Formula  Symmetry  System  Theory  Remark  Result  experiment
bismuth tungsten oxide Bi6WO12  R-3, rhombohedral  (11-20) surface  band alignment in G0W0 (on r2SCAN's bands)  -  ionization energy (G0W0) 5.48 eV; G0W0 electron affinity 2.03 eV; G0W0 driving force for photocatalytic hydrogen evolution at pH 7 2.00 eV; depth of the G₀W₀ valence band maximum below the water oxidation level at pH 7 0.22 eV; lower of the G0W0 driving forces for HER and OER on the most stable facet at pH 7 0.22 eV  -
rock-salt PbTe  Fm-3m  (100) surface  band alignment in G0W0 (on r2SCAN's bands)  -  ionization energy (G0W0) 5.35 eV; depth of the G0W0 conduction band minimum below the vacuum level at the most stable surface 4.11 eV  PbTe (Fm-3m): ionisation energy 4.9 eV (photoemission threshold), electron affinity 4.7 eV
thallium bismuth oxide TlBiO3  Pna21, orthorhombic  (100) surface  band alignment in G0W0 (on r2SCAN's bands)  about 0.6 eV less on a face of like energy  ionization energy (G0W0) 6.90 eV; depth of the G0W0 conduction band minimum below the vacuum level at the most stable surface 4.57 eV  -
(21-310) AsGe3LiTe5 surface  R3m, rhombohedral  -  band alignment in G0W0 (on r2SCAN's bands)  -  ionization energy (G0W0) 5.17 eV; depth of the G0W0 conduction band minimum below the vacuum level at the most stable surface 4.31 eV  -
(101) SiTe4Zn2 surface  I-42m, tetragonal  -  band alignment in G0W0 (on r2SCAN's bands)  -  ionization energy (G0W0) 6.30 eV; depth of the G0W0 conduction band minimum below the vacuum level at the most stable surface 3.97 eV  -
lutetium gallium oxide LuGaO3  P63cm, hexagonal  (11-20) surface  band alignment in G0W0 (on r2SCAN's bands)  -  ionization energy (G0W0) 7.92 eV; depth of the G0W0 conduction band minimum below the vacuum level at the most stable surface 2.61 eV  -
calcium gallium nitride Ca3Ga3N5  P-1, triclinic  (10-1) surface  band alignment in G0W0 (on r2SCAN's bands)  -  ionization energy (G0W0) 4.37 eV; G0W0 electron affinity 1.18 eV; G0W0 driving force for photocatalytic hydrogen evolution at pH 7 2.85 eV; depth of the G₀W₀ valence band maximum below the water oxidation level at pH 7 -0.89 eV; lower of the G0W0 driving forces for HER and OER on the most stable facet at pH 7 -0.89 eV  -
(010) AlNOZn surface  Pmc21, orthorhombic  -  band alignment in G0W0 (on r2SCAN's bands)  -  ionization energy (G0W0) 7.53 eV; depth of the G0W0 conduction band minimum below the vacuum level at the most stable surface 3.45 eV  -
magnesium beryllium selenide MgBe2Se3  Cmc21, orthorhombic  (100) surface, against: water  band alignment in G0W0 (on r2SCAN's bands)  -  ionization energy (G0W0) 7.62 eV; G0W0 electron affinity 2.43 eV; G0W0 driving force for photocatalytic hydrogen evolution at pH 7 1.59 eV; depth of the G₀W₀ valence band maximum below the water oxidation level at pH 7 2.37 eV; lower of the G0W0 driving forces for HER and OER on the most stable facet at pH 7 1.59 eV  -
CaBi2Ta2O9 (calcium bismuth tantalate)  Cmc21, orthorhombic  (110) surface, against: CdTe  band alignment in G0W0 (on r2SCAN's bands)  -  ionization energy (G0W0) 7.53 eV; G0W0 electron affinity 2.85 eV; G₀W₀ CBO vs. CdTe 1.64 eV; hole barrier height Φ_h from CdTe (G0W0) 1.24 eV; G0W0 barrier min(Φ_e, Φ_h) for injection from CdTe 1.24 eV  -
(010) O10Si3SrY2 surface  P-1, triclinic  atoms: as cut  band alignment in G0W0 (on r2SCAN's bands)  -  ionization energy (G0W0) 8.09 eV; G0W0 electron affinity 0.04 eV  -
(001) delta-strontium metasilicate surface  -  -  band alignment in G0W0 (on r2SCAN's bands)  -  ionization energy (G0W0) 7.88 eV; depth of the G0W0 conduction band minimum below the vacuum level at the most stable surface 0.26 eV  -
magnesium beryllium telluride MgBe2Te3  Cc, monoclinic  (101) surface  band alignment in G0W0 (on r2SCAN's bands)  -  ionization energy (G0W0) 6.54 eV; depth of the G0W0 conduction band minimum below the vacuum level at the most stable surface 3.20 eV  -
lanthanum gallium oxide La3GaO6  Cmc21, orthorhombic  (110) surface  band alignment in G0W0 (on r2SCAN's bands)  -  ionization energy (G0W0) 6.16 eV; depth of the G0W0 conduction band minimum below the vacuum level at the most stable surface 0.01 eV  -
(100) ordered Cd0.2Zn0.8Se0.8S0.2 surface  Imm2, orthorhombic  -  band alignment in G0W0 (on r2SCAN's bands)  -  ionization energy (G0W0) 6.93 eV; G0W0 electron affinity 4.31 eV  -
(100) Ga2O7Si2 surface  P21/c, monoclinic  -  band alignment in G0W0 (on r2SCAN's bands)  -  ionization energy (G0W0) 10.87 eV; depth of the G0W0 conduction band minimum below the vacuum level at the most stable surface 3.72 eV  -
(120) CGa3N3Si surface  Pmn21, orthorhombic  against: CdTe  band alignment in G0W0 (on r2SCAN's bands)  -  ionization energy (G0W0) 6.68 eV; G0W0 electron affinity 2.92 eV; electron injection barrier from CdTe at the most stable face (G0W0) 1.57 eV; G0W0 valence band offset (hole barrier) from CdTe at the most stable surface 0.39 eV; G0W0 barrier min(Φ_e, Φ_h) for injection from CdTe 0.39 eV  -
(010) Ag2CdS4Si surface  Pc, monoclinic  atoms: as cut  band alignment in G0W0 (on r2SCAN's bands)  -  ionization energy (G0W0) 6.21 eV; G0W0 electron affinity 3.48 eV  -
IrBe4Al intermetallic  F-43m, cubic  (110) surface  band alignment in G0W0 (on r2SCAN's bands)  a learned potential puts a cut that couldn't be used 0.39 J/m² lower  ionization energy (G0W0) 5.31 eV; depth of the G0W0 conduction band minimum below the vacuum level at the most stable surface 4.19 eV  -
CaNb2O6  Pm-3  (100) surface  band alignment in G0W0 (on r2SCAN's bands)  about 0.8 eV more on a face of like energy; a learned potential puts a cut that couldn't be used 0.11 J/m² lower; the crystal distorts in a learned potential  ionization energy (G0W0) 7.74 eV; depth of the G0W0 conduction band minimum below the vacuum level at the most stable surface 4.34 eV  -
CsBiCdTe3  Cmcm  (010) surface, atoms: as cut, against: water  band alignment in G0W0 (on r2SCAN's bands)  -  ionization energy (G0W0) 3.27 eV; G0W0 electron affinity 1.75 eV; G0W0 driving force for photocatalytic hydrogen evolution at pH 7 2.27 eV; depth of the G₀W₀ valence band maximum below the water oxidation level at pH 7 -1.99 eV; G0W0 limiting driving force for water splitting at pH 7 -1.99 eV  -
GaAlSb2  R3m  (11-20) surface  band alignment in G0W0 (on r2SCAN's bands)  -  ionization energy (G0W0) 5.46 eV; depth of the G0W0 conduction band minimum below the vacuum level at the most stable surface 4.27 eV  -
SrNb2O6 (strontium metaniobate)  Pm-3, cubic  (100) surface  band alignment in G0W0 (on r2SCAN's bands)  about 1.4 eV more on a face of like energy; the crystal distorts in a learned potential  ionization energy (G0W0) 6.72 eV; depth of the G0W0 conduction band minimum below the vacuum level at the most stable surface 3.74 eV  -
Ba2Bi2O5  P21/c  (100) surface  band alignment in G0W0 (on r2SCAN's bands)  -  ionization energy (G0W0) 5.78 eV; G0W0 electron affinity 2.57 eV; G0W0 driving force for photocatalytic hydrogen evolution at pH 7 1.46 eV; depth of the G₀W₀ valence band maximum below the water oxidation level at pH 7 0.53 eV; lower of the G0W0 driving forces for HER and OER on the most stable facet at pH 7 0.53 eV  -
scandium carbide Sc4C3  I-43d, cubic  (100) surface  band alignment in G0W0 (on r2SCAN's bands)  -  ionization energy (G0W0) 3.39 eV; depth of the G0W0 conduction band minimum below the vacuum level at the most stable surface 2.40 eV  -
CdIn2GeN4  I-42m  (110) surface  band alignment in G0W0 (on r2SCAN's bands)  edges about 0.5 eV higher on a face of like energy  ionization energy (G0W0) 6.40 eV; depth of the G0W0 conduction band minimum below the vacuum level at the most stable surface 5.32 eV  -
(011) OS2Y2 surface  P21/c, monoclinic  -  band alignment in G0W0 (on r2SCAN's bands)  about 0.7 eV more on a face of like energy  ionization energy (G0W0) 6.62 eV; depth of the G0W0 conduction band minimum below the vacuum level at the most stable surface 2.54 eV  -
ErBiO3  Ibca  (001) surface, against: water  band alignment in G0W0 (on r2SCAN's bands)  about 0.9 eV more on a face of like energy; a learned potential puts a cut that couldn't be used 0.12 J/m² lower; 4f levels left out  ionization energy (G0W0) 4.76 eV; G0W0 electron affinity 1.14 eV; depth of the G₀W₀ valence band maximum below the water oxidation level at pH 7 -0.49 eV; lower of the G0W0 driving forces for HER and OER on the most stable facet at pH 7 -0.49 eV  -
(111) P2S8Zn3 surface  P-4n2, tetragonal  atoms: as cut  band alignment in G0W0 (on r2SCAN's bands)  -  ionization energy (G0W0) 6.84 eV; G0W0 electron affinity 2.79 eV  -
(110) brownmillerite-type In2O5Sr2 surface  -  -  band alignment in G0W0 (on r2SCAN's bands)  -  ionization energy (G0W0) 5.04 eV; G0W0 electron affinity 2.17 eV  -
Ga2SiS  I-42d  (110) surface  band alignment in G0W0 (on r2SCAN's bands)  -  ionization energy (G0W0) 6.04 eV; G0W0 electron affinity 3.74 eV  -
GaS (gallium monosulfide)  R-3m, rhombohedral  (0001) surface  band alignment in G0W0 (on r2SCAN's bands)  -  ionization energy (G0W0) 6.62 eV; G0W0 electron affinity 3.88 eV; G0W0 valence band offset (hole barrier) from GaAs at the most stable surface 0.88 eV; G0W0 barrier min(Φ_e, Φ_h) for injection from GaAs 0.28 eV; electron injection barrier from GaAs at the most stable face (G0W0) 0.28 eV  GaS (P63/mmc): ionisation energy 6.5 eV (ultraviolet photoemission in ultrahigh vacuum)